Computed values

Ca<sub>2</sub>Mg(CO<sub>3</sub>)<sub>3</sub> (P-3c1, #165) by r2SCAN → r2SCAN-BTE κ<sub>l</sub> ∥ a at 300 K 3.29 W/(m K), b-axis κ<sub>l</sub> at T = 300 K obtained by solving the BTE with the r²SCAN functional 3.29 W/(m K), κ<sub>ph</sub> ∥ c (300 K, BTE, r2SCAN) 3.07 W/(m K), phonon mean free path at which the normalized cumulative κ<sub>L</sub> reaches 0.5 (BTE with r2SCAN, T = 300 K) 16.0 nm, κ<sub>L</sub> (avg., isotopically pure, 300 K, r2SCAN-BTE) 3.26 W/(m K), four-phonon (4ph) share of scattering among the phonons responsible for heat transport at 300 K from the Peierls–Boltzmann equation in r2SCAN 24.0 %
KTlCu<sub>2</sub>O<sub>2</sub> (P-4m2, #115), temperature: 300 by Boltzmann equation in PET-MAD, on a structure that the potential relaxed and DFT didn't → avg. phonon linewidth/frequency (300 K, BTE, ML potential) 8.92 %
Sc<sub>3</sub>Zr<sub>2</sub> (Cmcm, #63), start: PBEsol by G₀W₀@PBEsol → G0W0/PBEsol hot-electron lifetime at 2 eV 3.2 fs, electron IMFP at 2 eV from PBEsol-based G0W0 0.7 nm, PBEsol+G0W0 quasiparticle lifetime of holes 2 eV below the Fermi level 1.6 fs, hole IMFP at 2 eV from PBEsol-based G0W0 0.5 nm, electron IMFP at 5 eV from PBEsol-based G0W0 0.2 nm
ZnGaSnAs<sub>3</sub> (C222<sub>1</sub>, #20), temperature: 300 by r2SCAN+rVV10 → r2SCAN-BTE phonon thermal conductivity at 300 K, maximised over all directions 20.53 W/(m K), κ<sub>L</sub> (avg., isotopically pure, 300 K, r2SCAN-BTE) 19.34 W/(m K), four-phonon (4ph) share of scattering among the phonons responsible for heat transport at 300 K from the Peierls–Boltzmann equation in r2SCAN 10.0 %, phonon mean free path at which the normalized cumulative κ<sub>L</sub> reaches 0.5 (BTE with r2SCAN, T = 300 K) 296.2 nm, r2SCAN-BTE κ<sub>l</sub> ∥ a at 300 K 19.46 W/(m K), b-axis κ<sub>l</sub> at T = 300 K obtained by solving the BTE with the r²SCAN functional 16.62 W/(m K)
CaBeAlSiAs (P3m1, #156) by Meep, on r2SCAN with the gap of HSE06 → wire-grid PER at 365 nm 35.2 dB, wire-grid transmission for the passed polarisation at 365 nm 57 %
ZrO(O<sub>2</sub>) (P2<sub>1</sub>/m, #11) by r2SCAN → magnetic moment 0.00 Bohr magnetons per atom
Li<sub>3</sub>MgBiSe (R3m, #160) by r2SCAN+rVV10 → average volume per atom 22.1 Å^3/atom
Ni<sub>4</sub>Si<sub>3</sub>P (Pm, #6) by r2SCAN → shear modulus 84 GPa, modulus of elasticity 217 GPa
PbCuScS<sub>3</sub> (Cmcm, #63), temperature: 900, bands: hse06, carriers: electrons, doping: 19 by r2SCAN's bands fitted to HSE06's (with spin-orbit coupling) → HSE06+SOC band gap of the bands used 1.75 eV
3R-copper gallium oxide, temperature: 300 by r2SCAN → four-phonon (4ph) share of scattering among the phonons responsible for heat transport at 300 K from the Peierls–Boltzmann equation in r2SCAN 15.1 %, phonon mean free path at which the normalized cumulative κ<sub>L</sub> reaches 0.5 (BTE with r2SCAN, T = 300 K) 120.3 nm
Ba<sub>4</sub>PtP<sub>2</sub>(001) surface (I-42d, #122) by r2SCAN+rVV10 → specific surface energy 0.72 J/m2
CsTe<sub>2</sub>O<sub>6</sub> (R-3m, #166) by HSE06 → theoretical minimum direct band gap 1.61 eV [experiment: band gap = 1.36 eV (powder, diffuse reflectance)]
ZnGeTeO<sub>6</sub> (P312, #149) by r2SCAN → ρ<sub>calc</sub> 6.30 g/cm³, signed distance to the hull of all other phases (positive above) 8 meV per atom, cohesive energy 4.16 eV atom⁻¹
Ba<sub>3</sub>Pt (P-3m1, #164) by r2SCAN+rVV10 → average volume per atom 49.4 Å^3/atom
Rb<sub>3</sub>C<sub>6</sub>F<sub>2</sub> (P-3m1, #164) by r2SCAN → absolute reflectance anisotropy between polarizations at 633 nm 78 points, mean imaginary relative permittivity ε″ due to interband transitions in the 800–2500 nm range 0.3, spectrally averaged (700–1350 nm) volume-normalised absorption of a small nanosphere in water 43.6 μm² per μm³, spectrally averaged (400–700 nm) volume-normalised absorption of a small nanosphere in water 8.8 μm² per μm³
YPdCu<sub>2</sub>AuPb (Cm, #8) by HSE06, intrinsic part, bands filled at 300 K → spin Hall conductivity (HSE06) 33 ħ/e S/cm, HSE06 spin Hall conductivity with spin polarization parallel to the spin current 35 ħ/e S/cm